| formula | symmetry | measured | theory | remark | result |
|---|---|---|---|---|---|
| Cs2SbCl6 | P4/mmm | - | r²SCAN | - | volume 32.4 Å³/atom |
| EuMn2Si2 | I4/mmm | - | r²SCAN | - | density 5.89 g/cm³; energy above competing phases -61 meV/atom; cohesive energy 4.14 eV/atom |
| rhombohedral W2BaCs2O8 | #166 | - | r²SCAN | - | density 5.75 g/cm³; energy above competing phases 6 meV/atom; cohesive energy 5.84 eV/atom |
| orthorhombic Pt4La3Ge4 | #44 | - | r²SCAN | - | volume 21.8 Å³/atom |
| tetragonal TaNaCs2Te4 | #82 | - | r²SCAN+rVV10 | - | formation energy -0.88 eV/atom |
| Cu2ZnI4 | P-42m | Cu2ZnI4 (I-42m): band gap = 3.1 eV (film, optical absorption) | HSE06 | - | calculated least direct gap 2.78 eV |
| cubic ReP | #198 | - | PBE | - | bulk modulus 195 GPa |
| triclinic TcCrMn2O6 | #1 | - | r²SCAN+U | the magnetic order is undecided | net magnetic moment 0.90 μB/atom |